compound, space group, case, functional, remark, result, observed
PbGeO3, "Pmmn, no. 59", -, rev-vdW-DF2, -, volume 14.4 Å³/atom, "PbGeO3 (R-3): volume = 17.08 Å³/atom (293 K, diffraction)"
Zr2IrCo, "R-3m, no. 166", -, hybrid DFT (HSE06), -, density of states within about 0.4 eV of the Fermi level 0.348 states/eV per atom; largest spin moment on one atom 1.889 μB, -
Y3FeAl5, P-62m, -, SevenNet-l3i5 (machine-learned potential), not the ground state, formation energy -0.46 eV/atom, -
Ba3V2O7, "I4/mmm, no. 139", -, PBEsol+DMFT, -, largest lasting moment of a d shell in the paramagnet 0.572 μB; largest instantaneous moment of a d shell 1.595 μB; mass enhancement of the quasiparticles 1.836, -
Ti2Ir3Ru3, "P-3m1, no. 164", -, DFT (r2SCAN), -, elastic constant C33 436.1 GPa; elastic constant C44 103.5 GPa; Poisson's ratio (Hill average) 0.325; longitudinal speed of sound in a polycrystal 5.464 km/s; transverse speed of sound in a polycrystal 2.783 km/s; elastic Debye temperature 383.1 K, -
PbFCl-type LaSF, -, "(001) biaxial strain, ε = +1%", mBJ, -, mean electron effective mass 0.76 m_e, -
VNbTaO6, P42nm, -, DFT (r2SCAN), not the ground state, largest spin moment on one atom 2.336 μB, -
Al3MoRu2, "P4/mmm, no. 123", -, hybrid DFT (HSE06), -, theoretical band gap 0.00 eV, -
Mn5PtCo6, "Cmmm, no. 65", -, DFT (r2SCAN), -, volume 12.2 Å³/atom, -
Bi3SbSeTe5, "R3m, no. 160", -, r²SCAN+D3(BJ), -, volume 33.3 Å³/atom, -
BaCa2Sc4O9, "R-3m, no. 166", -, DFT (PBEsol), -, lowest optical phonon at the zone centre (negative if imaginary) -219.0 cm⁻¹; mean electronic relative permittivity 4.476; long-wavelength refractive index (mean over directions) 2.115; birefringence (extraordinary less ordinary index) 0.075, -
RuCo2NiGe2, "P3m1, no. 156", -, DFT (r2SCAN), doubtful, formation energy -0.02 eV/atom, -
BeNa2F4, "I-42m, no. 121", -, PBEsol+D3(BJ), doubtful: it includes the strain energy of another functional's geometry, formation energy -2.91 eV/atom, -
WV2O6, P42/mnm, -1.5% uniaxial strain along [100], DFT (PBEsol), -, "density of states within about 0.4 eV of the Fermi level 0.562 states/eV per atom; spin polarisation near the Fermi level 47.07 %; largest spin moment on one atom 1.284 μB; energy relative to the unstrained cell 1.032 meV/atom; uniaxial stress, positive in tension -2.117 GPa", "unstrained WV2O6 (P42/mnm): ordered moment = 0.9 μB (for V, neutron powder diffraction)"
ScAs, Pm-3m, on the lattice of ScSb, DFT (PBEsol), doubtful, mean Fermi velocity 2.798 10⁵ m/s, -
Nb2Co3Al3, P4mm, +0.75% uniaxial strain along [110], DFT (PBEsol), -, "density of states within about 0.2 eV of the Fermi level 0.707 states/eV per atom; energy relative to the unstrained cell 0.545 meV/atom; uniaxial stress, positive in tension 2.004 GPa", -